DFT results

1. rhombohedral caesium germanium bromide: MS2 atomic volume 35.6 Å^3/atom
2. Fe3Al2Si4 [No. 63]: vdW-DF2 atomic volume 13.2 Å^3/atom; vs observed: volume 12.81 Å³/atom (293 K, diffraction)
3. D022 titanium trialuminide: r2SCAN+rVV10 atomic volume 15.6 Å^3/atom
4. lawrencite (iron dichloride) [No. 166]: HSE atomic volume 25.0 Å^3/atom; vs observed: volume 21.91 Å³/atom (diffraction)